Simulation summary

Formula & Symmetry & Case & Functional & Remark & Volume [Å³ per atom] & lab value \\
\hline
ScInN2 & R-3m & - & PET-OMAD-S (machine-learned potential) & - & 11.8 & - \\
monoclinic Pb$_3$Sn$_2$Si$_3$ & Pm & - & DFT (LDA) & - & 29.9 & - \\
tetragonal Al$_4$CuRu & P4/nmm & -1% biaxial strain in the (001) plane & DFT (r2SCAN) & - & 16.1 & - \\
MgZnO2 & P3m1 & - & PBE+D3(BJ) & - & 12.2 & - \\
tetragonal Ge$_2$HfTiO$_6$ & I4mm & - & DFT (r2SCAN) & - & 13.2 & - \\
gallium antimonide (GaSb) & - & - & RPBE+D3 & - & 29.6 & - \\
MgZnSn2O6 & R3 & - & DFT (PBEsol) & - & 11.4 & - \\
Cu4CoNiSn2 & Amm2 & -1.2% uniaxial strain along [001] & DFT (PBE) & - & 13.8 & - \\
rhombohedral GaBNAs & R3m & - & PET-OMat-S (machine-learned potential) & - & 13.1 & - \\
Pb6SnSe7 & R-3 & - & DFT (PBEsol) & - & 28.1 & - \\
rhombohedral Co$_4$GeSi$_3$ & R3 & -0.75% biaxial strain in the (0001) plane & GFN1-xTB (tight binding) & - & 11.5 & - \\
tetragonal SbTe$_4$ & P4/mcc & - & vdW-DF-cx & - & 31.7 & - \\
hexagonal TaCrS$_4$ & P$\bar{6}$m2 & +1.5% biaxial strain in the (0001) plane & rev-vdW-DF2 & - & 18.2 & - \\
MnSe & P63/mmc & - & DFT (LDA) & not the ground state; doubtful & 15.3 & MnSe (P63mc): volume = 24.70 Å³/atom (diffraction) \\
trigonal VHf$_3$S$_8$ & P$\bar{3}$m1 & -1% biaxial strain in the (0001) plane & rVV10 & - & 21.3 & - \\
orthorhombic sodium niobate (NaNbO$_3$) & Amm2 & - & MACE-MPA-0+D3(BJ) (machine-learned potential) & - & 12.9 & NaNbO3 (Pbcm): volume = 11.88 Å³/atom (diffraction) \\